DFT results

| Compound | Symmetry | System | Theory | Remark | Result | lab value |
|---|---|---|---|---|---|---|
| BaMgHg2Al2 | P-3m1 | - | AM05 | - | formation energy -0.41 eV per atom | - |
| CsRb3Co2O4 | Amm2 | - | r2SCAN | - | hole mass (harmonic mean over directions) 1.185 m_e; largest spin moment on one atom 2.324 μB | - |
| Cs3BrI2 | P-3m1 | - | r2SCAN | - | volume 55.5 Å³ per atom | - |
| Sc3Ag2Ir | P-3m1 | - | LDA | - | formation energy -0.57 eV per atom | - |
| R-niobium pentoxide | - | [001] axis strained by -3%, remaining dimensions unchanged | r2SCAN | doubtful | lowest optical phonon at the zone centre (negative if imaginary) 74.24 cm⁻¹ | - |
| Ba2CuZn | R3m | 3 GPa | HSE06 | - | computed band gap 0.00 eV | - |
| YRuSi | P4/nmm | constrained to the YFeSi lattice | r2SCAN | - | lowest optical phonon at the zone centre (negative if imaginary) 150.7 cm⁻¹ | - |
| Ni2In-type MnCoGe | - | - | PBEsol | - | density of states within about 0.2 eV of the Fermi level 0.759 states/eV per atom; spin polarisation near the Fermi level -7.34 %; largest spin moment on one atom 2.451 μB | ordered moment 2.4 μB (hexagonal Ni2In-type, for Mn, NMR) |
| PbFCl-type lanthanum fluoride selenide | P4/nmm | - | HSE06 | - | computed band gap 2.02 eV | band gap 2.2 eV |
| InGa2SbAs2 | Imm2 | - | TASK | - | hole mass (harmonic mean over directions) 0.083 m_e | - |
| La2OSe2 | Ibam | - | PBEsol | - | volume 23.5 Å³ per atom | - |
| Lu2Sc2N2O3 | Cm | - | HSE06 | doubtful: it includes the strain energy of another functional's geometry | energy of mixing from Lu4N2O3 and Sc4N2O3 in the C2/m structure 17.17 meV/atom | - |
| BAl3P3As | Pmm2 | - | r2SCAN | - | density 2.883 g/cm³; mean distance to the nearest neighbour 2.270 Å; lattice constant a 3.707 Å; lattice constant b 3.708 Å; lattice constant c 10.88 Å; mean distance from the B site to its 4 nearest neighbours 2.140 Å | - |
| wurtzite-stannite MgCu2SiSe4 | - | ε_[010] = +1.2%, uniaxial | r2SCAN | - | lattice constant a 7.916 Å; lattice constant b 6.863 Å; lattice constant c 6.499 Å; density 4.660 g/cm³; mean distance to the nearest neighbour 2.360 Å; shortest distance from Mg to its first shell of neighbours 2.563 Å | MgCu2SiSe4 (Pmn21): a = 7.953, b = 6.797, c = 6.507 Å (293 K, diffraction, on the paper's own axes); unstrained MgCu2SiSe4 (orthorhombic, Pmn21): density 4.676 g/cm³ (single crystal, calculated from X-ray cell) |
| CaAlGa3 | I-4m2 | - | PBEsol | - | volume 19.6 Å³ per atom | - |
| Ti5Ir4Al | P4/mmm | - | HSE06 | - | density of states within about 0.2 eV of the Fermi level 0.670 states/eV per atom | - |
| Ni2In2Ge | P-3m1 | - | r2SCAN | - | volume 16.3 Å³ per atom | - |
| K2CaSn2S4 | C2/m | (100) in-plane biaxial strain of +3.6%, no out-of-plane cell relaxation | r²SCAN0+SOC | - | computed smallest direct gap 2.376 eV | - |
| SrAl2As2 | P6_3/mmc | - | PET-OMAD-S (machine-learned potential) | - | formation energy -0.66 eV per atom | - |
| alpha-arsenic telluride | C2/m | (001) in-plane biaxial strain of +2% | PET-MAD-S 1.6+D3(BJ) (machine-learned potential) | - | volume 29.9 Å³ per atom | unstrained As2Te3 (C2/m): volume 28.25 Å³/atom (diffraction) |
| CsTlTiF6 | P312 | - | r2SCAN | without LO-TO splitting | highest zone-center phonon 587 cm⁻¹ | - |
| BiSnSbTe4 | R3m | - | r2SCAN | doubtful: it includes the strain energy of another functional's geometry | formation energy -0.22 eV per atom | - |
| AlNiP | P-6m2 | on the lattice of MgNiP | HSE06 | - | computed band gap 0.00 eV | - |
| mercuric oxide | P3_221 | ε_[0001] = +1.6%, uniaxial | HSE06+D3 | without LO-TO splitting | highest zone-center phonon 634 cm⁻¹ | - |
| PtPd | Pmmn | - | PET-OMAD-S (machine-learned potential) | - | volume 14.7 Å³ per atom | - |
| PdCu3 | I4/mmm | - | PET-MAD-S 1.6 (machine-learned potential) | - | formation energy -0.10 eV per atom | - |
| Cs5F4I | C2/m | - | HSE06 | without LO-TO splitting | highest zone-center phonon 201 cm⁻¹ | - |
| sulfur dioxide | Aea2 | - | AFQMC | - | cohesive energy 3.904 eV/atom | - |
| Ti4CuGaN2 | P-6m2 | - | r2SCAN | - | density of states within about 0.2 eV of the Fermi level 0.508 states/eV per atom | - |
| YAlGa | P-6m2 | - | LDA (VWN) | - | density of states within about 0.2 eV of the Fermi level 0.504 states/eV per atom; mean Fermi velocity 5.522 10⁵ m/s | - |
| Mg3Cd3SeTe5 | P3m1 | - | PET-MAD-S 1.6 (machine-learned potential) | - | bulk modulus 38 GPa | - |
| CdSiCl6 | R-3 | - | PET-MAD-S 1.6+D3(BJ) (machine-learned potential) | - | elastic constant C44 21.70 GPa; Poisson's ratio (Hill average) 0.272; longitudinal speed of sound in a polycrystal 4.456 km/s; transverse speed of sound in a polycrystal 2.493 km/s; elastic Debye temperature 296.6 K | - |